Calculated properties

Within PET-MAD-S 1.6 (machine-learned potential), Zn2STe (space group P3m1, no. 156) is found to have an average volume per atom of 24.0 Å³/atom. Within DFT-LDA, the (001) surface of Na4ZnCdS4 (space group I222) (21.8 Å film) (remark: doubtful: it includes the strain energy of another functional's geometry) is found to have a surface energy per unit area of 0.39 J m-2. Sc3BiO4Se2 (space group Amm2, no. 38) was studied in DFT (PBEsol), where its electron effective mass equals 0.80 m₀. The (110) face of CsSc3Au2Te6 (space group C2/m, no. 12) (12.0 Å thick) was studied in optB88-vdW, where its ionization potential equals 4.91 eV. The (010) face of GeSiO4 (space group Cmmm, no. 65) (12.4 Å thick) was studied in HSEsol, where its electron affinity (EA) equals 5.35 eV. A neutral Ge-on-Si antisite defect (4-fold site) in Si2CGe (space group P3m1, no. 156) (cell size N_atoms = 36) was studied in r2SCAN meta-GGA, where its DOS within ~0.4 eV of EF equals 0.161 states/eV per atom. Within DFT (PBEsol), the (010) face of SnGeSeTe (space group Cm, no. 8) (8.4 Å thick) is found to have a mean nearest-neighbour distance of 2.697 Å, a distance between the top and bottom atomic planes of the slab of 6.650 Å and a closest atom–atom distance of 2.565 Å. The (11-20) surface of CuPt-ordered InGaAs2 (space group R3m) (10.4 Å film) was studied in r2SCAN+D4, where its calculated bandgap equals 1.10 eV. Experimentally, bulk Ga0.5In0.5As (alloy, F-43m) has a band gap of 0.81 eV. A (100) film of LaZnSbO (about 8 Å thick (on the ordered crystal's own axes), with P for the outermost Sb) was studied in WC, where its calculated minimum vertical band gap equals 0.602 eV. A neutral Zn vacancy in ZnSiN2 (space group R3m) (28-atom cell) was studied in PBE0, where its calculated E_LUMO − E_HOMO equals 1.859 eV and its largest on-site spin moment equals 0.400 Bohr magnetons. A neutral vacant Lu site in LuNi4Sn (space group F-43m, no. 216) (cell size N_atoms = 24) was studied in LAK, where its DOS within ~0.4 eV of EF equals 0.841 states/eV per atom. Within optB88-vdW, a freestanding sheet of InSb3Se3Te3 (remark: doubtful) is found to have an electron affinity (EA) of 4.95 eV. The (11-20) face of Ga3As2Sb (space group P3m1, no. 156) (8.2 Å thick) was studied in DFT (PBEsol), where its ionization potential equals 4.82 eV. SnSiO4 (space group Pmn21, no. 31) was studied in GW (G₀W₀@PBEsol), where its calculated bandgap equals 3.57 eV. Within r2SCAN meta-GGA, a neutral vacant Zr site (site 1 of 2) in HfZr3Nb2N6 (space group P-6m2, no. 187) (cell size N_atoms = 48) is found to have a DOS within ~0.4 eV of EF of 0.278 states/eV per atom. The (10-10) surface of ZrTi2N3 (space group P-3m1) (10.6 Å film) was studied in DFT (PBEsol), where its mean nearest-neighbour distance equals 2.041 Å, its distance between the top and bottom atomic planes of the slab equals 9.398 Å and its closest atom–atom distance equals 1.930 Å. Within DFT (PBEsol), a neutral vacant Ti site (site 1 of 3) in Ti4Pt4Ge3Si (space group Amm2, no. 38) (cell size N_atoms = 24) is found to have a calculated max. energy gap near EF of 0.395 eV and a calculated E_LUMO − E_HOMO of 0.000 eV. Within DFT (PBEsol), Ge2ScSbTe5 (space group Cm, no. 8) is found to have an average volume per atom of 29.0 Å³/atom. Within DFT-LDA, the (100) face of Sc2InN3 (space group C2/m, no. 12) (6.8 Å thick) (remark: doubtful: it includes the strain energy of another functional's geometry) is found to have a surface energy per unit area of 1.24 J m-2. NiAs-type NiSe was studied in r2SCAN meta-GGA, where its average volume per atom equals 15.2 Å³/atom. Experiment gives it a volume of 15.51 Å³/atom (diffraction). Within DFT-LDA, Ca2HfSnO6 (space group P21/c, no. 14) is found to have an electron effective mass of 0.66 m₀. spinel CdIn2O4 (space group Fd-3m) was studied in MACE-MPA-0 (machine-learned potential), where its ΔHf equals -1.61 eV/atom. Within DFT (PBEsol), B incorporated on the C sublattice (next to 2 Hf and 4 Zr) in HfZr4C2N3 (space group Cm, no. 8) (1 in every 6 substituted) (remark: doubtful: it includes the strain energy of another functional's geometry) is found to have a ΔE_sub of 0.93 eV. The (11-20) face of ilmenite CdSnO3 (5.5 Å thick) was studied in AM05, where its electron affinity (EA) equals 5.17 eV. Within DFT (PBE), the (010) face of SnGeO4 (space group Cmmm, no. 65) (6.6 Å thick) is found to have an electron affinity (EA) of 6.40 eV. Within SevenNet-0 (machine-learned potential), Hf2Zr2Si3GeO16 (space group P-4m2) is found to have a compression modulus of 204 GPa. Within r2SCAN meta-GGA, the (001) face of FeB (space group Cmcm, no. 63) (5.9 Å thick) is found to have a work function Φ of 4.98 eV. Measurements on FeB (Pnma) find a work function of 3.6 eV. Within BLYP, a neutral N vacancy (site 3 of 4) in Ge3N4 (space group P31c) (28-atom cell) (remark: doubtful) is found to have a cell spin magnetic moment of 0.333 Bohr magnetons and a largest on-site spin moment of 0.030 Bohr magnetons. The (001) face of MoRuNi (space group C2/m, no. 12) (12.0 Å thick) was studied in DFT (PBEsol), where its DOS within ~0.2 eV of EF equals 1.087 states/eV per atom. The (11-20) surface of Sc3C2F (space group P-3m1) (9.9 Å film) was studied in rSCAN, where its ionization potential equals 3.46 eV. Within MACE-MPA-0 (machine-learned potential), gahnite (Al2ZnO4) is found to have an average volume per atom of 9.8 Å³/atom. In experiments on it, the volume is 9.46 Å³/atom (diffraction). Within DFT (PBE), the (110) face of Hf3TiC2N2 (space group P4mm, no. 99) (4.5 Å thick) is found to have a DOS within ~0.2 eV of EF of 0.345 states/eV per atom.